DFT results

SevenNet-l3i5 (machine-learned potential) predicts that Cd1 O8 V4 Zn1 (F-43m) has a Hill-averaged shear modulus G_H of 17.95 GPa, a Young's modulus (Voigt–Reuss–Hill average) of 51.73 GPa, a C11 of 150.4 GPa, a C12 of 142.5 GPa and a C44 of 42.68 GPa.

MACE-MPA-0 (machine-learned potential) predicts that C2 Si1 Zr1 (P3m1) (12% unlike-species pairs, P3m1 ordering) has an E_form of -0.06 eV atom⁻¹.

GGA-PBEsol predicts that Hg3 Se1 Te2 (Imm2) has a volume of 32.6 Å³/atom.

WC gives ordered In1.5Al0.5O3 (R3) an electron effective mass of 0.19 m0.

GGA-PBE gives an isolated sheet of Bi1 La1 O1 S2 (under an in-plane biaxial strain of +3%) an IP of 5.45 eV.

GGA-PBEsol predicts that ordered Si0.5Ge0.5 (Pmma) (-2% (010) biaxial strain) has a lowest optical-branch frequency at the BZ center (negative for an imaginary mode) of 86.92 1/cm.

MACE-MPA-0+D3(BJ) (machine-learned potential) predicts that Br1 Cl2 K3 (P-6m2) (25% unlike-species pairs, P-6m2 ordering) has an E_form of -2.09 eV atom⁻¹.

r2SCAN+rVV10 predicts that alpha-TiNBr (Pmmn) (remark: doubtful) has a harmonic average of the effective mass of holes over crystal directions of 0.368 m0.

r2SCAN+rVV10 predicts that 1T-HfS2 (P-3m1) has a lowest optical-branch frequency at the BZ center (negative for an imaginary mode) of 158.2 1/cm.

PET-OMat-S (machine-learned potential) predicts that Ba2 O6 Sn1 Ti1 (P4/mmm) (-1.5% (001) biaxial strain) has an E_strained − E_unstrained of 5.893 meV per atom and an avg. in-plane stress (+ = tension) of -4.678 GPa.

GGA-PBE gives paraelectric hexagonal YMnO3 a maximum atom-resolved spin moment of 3.166 Bohr magnetons. When YMnO3 (hexagonal ferroelectric, P63cm) is measured, the ordered moment is 3 μB (for Mn, neutron diffraction).

GGA-PBEsol gives α-Si3N4 (P31c) (+1% biaxial strain in the (11-20) plane, other dimensions held) an electron effective mass of 0.72 m0. Measurements on Si3N4 (amorphous) find an electron mass of 0.5 m_e (film, approximate value).